Calculated properties

formula; symmetry; system; functional; remark; result; lab value
Gd2Mo3O12; P-421m; -; SCAN+rVV10; -; largest local magnetic moment (spin contribution) 6.826 Bohr magnetons; -
NpN; Fm-3m; neutral Np vacancy, 32-atom cell; HSEsol; -; largest local magnetic moment (spin contribution) 2.848 Bohr magnetons; -
TlCrVI6; P312; (11-20) surface plane, d_slab = 14.2 Å; HISS; -; largest local magnetic moment (spin contribution) 3.750 Bohr magnetons; -
Ti2NbVO8; Imm2; -; r2SCAN; -; "largest local magnetic moment (spin contribution) 1.551 Bohr magnetons; density of electronic states g(E) within roughly 0.4 eV on either side of the Fermi level 0.252 states/eV per atom; spin polarization near the Fermi level 95.00 %"; -
Cs2VF4; I4/mmm; (100) surface, 4.2 Å film; r2SCAN; not the ground state; largest local magnetic moment (spin contribution) 2.373 Bohr magnetons; -
CaNiPt3O8; R-3m; -; r2SCAN+rVV10; -; largest local magnetic moment (spin contribution) 1.700 Bohr magnetons; -
tolbachite (CuCl2); -; -; r2SCAN+D3(BJ); -; largest local magnetic moment (spin contribution) 0.550 Bohr magnetons; ordered moment 0.5 μB (monoclinic layered, for Cu, 2 K, neutron powder diffraction)
Ta2WVS8; P-6m2; -; HISS; -; largest local magnetic moment (spin contribution) 1.208 Bohr magnetons; -